Calculated properties

| crystal | symmetry | system | method | remark | result | measured |
|---|---|---|---|---|---|---|
| Pb2HfGeN4 | Cm, no. 8 | +2% uniaxial strain along [100] | PBE | - | maximum distance from Hf to its first-shell neighbors 2.076 Å; mean strain normal to the load axis -0.460 % | - |
| NiClBr | R3m | - | LDA | doubtful: it includes the strain energy of another functional's geometry | formation energy -0.6 eV atom⁻¹ | - |
| WMoN2 | P3m1, no. 156 | +0.75% biaxial strain in the (0001) plane | PBE | - | volume per atom 10 Å³/atom | - |
| Mo3SnS8 | Pmm2, no. 25 | +1.2% biaxial strain in the (010) plane | PBE+D3(BJ) | - | unit-cell parameter a 3.264 Å; b 11.83 Å; c 5.864 Å; theoretical density 4.864 g/cm^3; average nearest-neighbor distance ⟨d_NN⟩ 2.432 Å; shortest Mo–neighbor distance in the first coordination shell 2.408 Å | - |
| Zn6S3Te2Se | P31m, no. 157 | - | PBE | - | theoretical density 4.802 g/cm^3; average nearest-neighbor distance ⟨d_NN⟩ 2.426 Å; unit-cell parameter a 7.023 Å; c 6.661 Å; ⟨d⟩ from the Zn site to its 4 NNs 2.492 Å | - |
| fcc indium | - | - | SevenNet-0 (machine-learned potential) | - | volume per atom 28 Å³/atom | In (I4/mmm): volume = 26.02 Å³/atom (diffraction) |
| In2AlSb3 | Imm2, no. 44 | on the lattice of Ga2AlSb3 | PBE | without LO-TO splitting | maximum zone-center phonon frequency (no LO-TO splitting) 338 1/cm | - |
| B2 rubidium chloride | - | - | GW (G₀W₀@LDA) | - | theoretical direct gap E_g,dir 7.835 eV | RbCl (NaCl type, Fm-3m): band gap = 8.2 eV |
| CdI2-type palladium ditelluride | - | at 3 GPa | PBEsol+SOC | - | theoretical band gap 0.0 eV | PdTe2 (C6, P-3m1) at ambient pressure: band gap = 0 eV (a metal, no gap) |
| Hf4C3N | R-3m, no. 166 | +2.4% biaxial strain in the (11-20) plane | PBEsol | - | mean density of states in a window of roughly ±0.2 eV centred on E_F 0.161 states/eV per atom; half-trace of the in-plane stress tensor (compression negative) 12.85 GPa | - |
| SnSi3 | P3m1, no. 156 | +1.6% uniaxial strain along [11-20] | WC | doubtful: it includes the strain energy of another functional's geometry | E(ε) − E(0) 0.550 meV/atom | - |
| SnGeBi2Te5 | R3m, no. 160 | - | rev-vdW-DF2 | doubtful: the gap is so narrow that the bands may be inverted | reciprocal of the direction-averaged inverse hole effective mass 0.266 m_e | - |